Calculated properties

MgFe2CrO6 (Pna21) | r2SCAN | cell volume per atom 10.2 Å³/atom
NbVO2 (R-3m) | PBE | cell volume per atom 11.3 Å³/atom
Al3BP4O16 (I-4) | r2SCAN | cell volume per atom 13.7 Å³/atom
orthorhombic PbRbBr₃ (#62) | r2SCAN+rVV10 | cell volume per atom 36.8 Å³/atom
orthorhombic HgI₂ (#31) | r2SCAN+D4 | cell volume per atom 40.8 Å³/atom; vs experiment: HgI2 (P42/nmc): volume 39.67 Å³/atom (200 K, diffraction)
orthorhombic SiC (#61) | PBE | cell volume per atom 11.0 Å³/atom; vs experiment: SiC (R3m): volume 10.33 Å³/atom (diffraction)
RbNiO2 (C2/m) | r2SCAN+U | cell volume per atom 12.9 Å³/atom
L10 MnGa (P4/mmm) | r2SCAN | cell volume per atom 14.1 Å³/atom